DFT results

Measurements on MgTe (P63mc) find a volume of 33.00 Å³/atom (diffraction).
Task: estimate the r²SCAN+D3(BJ) result for MgTe (R-3m).
Answer: atomic volume 32.9 Å^3/atom